C14H16Cl2PtS2 (P-1): theory against experiment

Volume
- calculated, r²SCAN+rVV10: 10.98 Å³/atom
- lab: 11.44 Å³/atom (150 K, diffraction)